formula, symmetry, case, theory, remark, net magnetization [Bohr magnetons per atom], measured
Fe5Co6Ga, Cmmm, strained +1.5% in shear between [001] and [010], HSE06, -, 2.08, -
Fe3Ni, P2/m, -, PBEsol, -, 2.04, -
Ti4MnAu3, P4/mmm, -, PBEsol, -, 0.10, -
B2 CoFe, -, biaxially strained by +3% in the (110) plane, LDA, -, 2.19, "unstrained CoFe (ordered CsCl type, Pm-3m): saturation moment per atom = 2.5 μB (298 K, atomically ordered, approximate value)"
NbCoNiAl, F-43m, -, SOGGA11, -, 0.19, -
Mn4GaAl3, Pmmm, spins alternating (100) planes, r2SCAN, -, 0.00, -
Co2Ag3Ru3, Amm2, -, HSE03, -, 1.15, -
CoAu5, P4/mmm, "+1.5% biaxial strain parallel to (001), zero out-of-plane strain", r2SCAN+rVV10, "doubtful: the run may have ended in a false, metastable or unconverged electronic or spin state", 0.33, -
VW3S2Se6, P-6m2, -, v2-sregTM, -, 0.08, -
CsGdS2, R-3m, -, PBEsol, -, 1.75, -
MnCl2, P2_1, cell parameters taken from CrCl2, LDA, -, 0.00, -
UFe2Si2, I4/mmm, biaxially strained by +1.5% in the (001) plane, TM, -, 0.24, -
CoPdNi, Imm2, +1.6% biaxial strain in the (001) plane, SOGGA, -, 0.94, -
MnAu9Ni2, P4/mmm, -, OFR2, -, 0.37, -
CrPd3, I4/mmm, biaxially strained by -0.8% in the (001) plane, WC, -, 0.67, -
Fe3CoMnNi, P4mm, biaxially strained by +0.8% in the (001) plane, PBEsol+SOC, -, 1.82, -
TaVAu4Ni2, C222, cell parameters taken from TaVPt4Ni2, PBEsol, -, 0.28, -
Co3Pd, P-6m2, -, mBEEF, -, 1.42, -
Li2MnCl4, I-42m, -, r2SCAN, -, 0.71, -
KU2Se6, Immm, -, MS-B86bl, "doubtful: the k-mesh, or the interpolation on it, may be too coarse", 0.39, -
MnF3, Pm-3m, moments aligned ferromagnetically, LDA, -, 1.00, -
Co2Cu5, R-3m, -, optPBE-vdW, -, 0.45, -
Mg2MnSe3, Imm2, at 4 GPa, HSE06, -, 0.83, -
SrAg2CuF8, I-4, -, r2SCAN, -, 0.08, -
Zn2EuSb2, P-3m1, -, HSE06, -, 1.40, "saturation moment per atom = 1.318 μB (trigonal, single crystal, in a saturating field, 1.72 K, SQUID magnetisation)"
VSb3S8, R-3m, cell parameters taken from VSb3Se8, r2SCAN+rVV10, -, 0.16, -
CrNi6As, P4/mmm, cell parameters taken from CrNi6Sb, PBEsol, -, 0.32, -
WCo4Rh4, Cm, -, r2SCAN, -, 0.91, -
VSe, P63/mmc, -, r2SCAN, not the ground state, 1.50, -
Fe4PtPd, F-43m, +2% uniaxial strain along [001], BEEF-vdW, -, 1.72, -
Co5Al4Ge, P4/mmm, -, WC, -, 0.13, -
Ru5Co2, C2/m, ferromagnetic alignment, AM05, -, 0.41, -